r²SCAN gives the point defect Ti(V) (next to 8 V) in cubic CoV7 (space group Im-3m) (site fraction 1/28) an electronic density of states near the Fermi level (within about 0.4 eV) of 1.277 states/eV per atom.
HSE gives a neutral Se vacancy in Cs2Mn3Se4 (space group Ibam) (36-atom cell) (remark: not the ground state) a theoretical widest gap in the density of states around EF of 1.656 eV, a theoretical energy gap between occupied and unoccupied states of 1.656 eV, a total magnetization of the cell of 60 Bohr magnetons and a maximum local spin moment of 4.629 Bohr magnetons.
GGA-PBEsol predicts that monoclinic distrontium divanadate (Sr2V2O7) (space group C2/m) has a lowest zone-centre optic mode frequency (negative when imaginary) of 64.85 cm^-1.
GGA-PBEsol gives CaLa3Pt2Si2 (space group Pm) a ρ_calc of 7.627 g/cm3, a mean NN distance of 2.719 Å, a lattice parameter a of 5.569 Å, a b lattice parameter of 4.320 Å, a cell parameter along the c axis of 8.377 Å and a cell angle beta (conventional cell) of 102.6 °.
AM05+U gives orthorhombic VYO3 a maximum local spin moment of 1.897 Bohr magnetons. Experiment gives it an ordered moment of 1.6 μB (distorted perovskite, below 71 K, for V, neutron scattering).
GGA-PBEsol gives the L10 RhV(110) surface (film 15.3 angstroms in thickness) a vacuum work function of 4.68 eV.
rVV10 predicts that the point defect W(Ta) (site 1 of 2) in 6R-tantalum(IV) selenide (site fraction 1/8) has a lattice parameter a of 3.498 Å, a cell parameter along the c axis of 38.17 Å, a ⟨d⟩ from the doped site to its 6 NNs of 2.606 Å and a relative change in volume per atom of -0.972 %.
r2SCAN+D3(BJ)-ATM gives the point defect Br(Sb) in B3 aluminium antimonide (site fraction 1/16) a total magnetization of the cell of 0.000 Bohr magnetons and a maximum local spin moment of 0.000 Bohr magnetons.